{"formula": "C4 Ge4 Si6 Sn1 Ta1", "sg": "Amm2", "xc": "HSE06", "calculated band gap Eg [eV]": 0.0}
{"formula": "Cl3 Fe1 Rb1", "sg": "Pm-3m", "case": "uniaxially strained by +0.75% along [001]", "xc": "PBEsol", "calculated band gap Eg [eV]": 0.0}
{"formula": "Ir3 Se2 Te4", "sg": "C2/m", "case": "uniaxially strained by +1.5% along [100]", "xc": "HSE06", "calculated band gap Eg [eV]": 0.0}
{"formula": "Co2 Pt1", "sg": "Cmcm", "xc": "HSE06", "calculated band gap Eg [eV]": 0.0}
{"formula": "Ca1 O3 Sn1", "sg": "R-3", "case": "sheared by +2.25% between the [0001] and [1-100] axes", "xc": "LMBJ", "calculated band gap Eg [eV]": 5.3, "lab value": "unstrained Ca1 O3 Sn1 (R-3): band gap = 4.4 eV (powder, optical absorption)"}
{"formula": "AgZr3C2", "sg": "P63/mmc", "xc": "PBEsol", "calculated band gap Eg [eV]": 0.0}
{"formula": "Cu1 Hf5 Mn4", "sg": "P4/mmm", "case": "uniaxially strained by +2.4% along [110]", "xc": "HSE06", "calculated band gap Eg [eV]": 0.0}
{"formula": "Ba2 Br1 I1 O4 Y2", "sg": "P4mm", "xc": "PBEsol", "calculated band gap Eg [eV]": 2.4}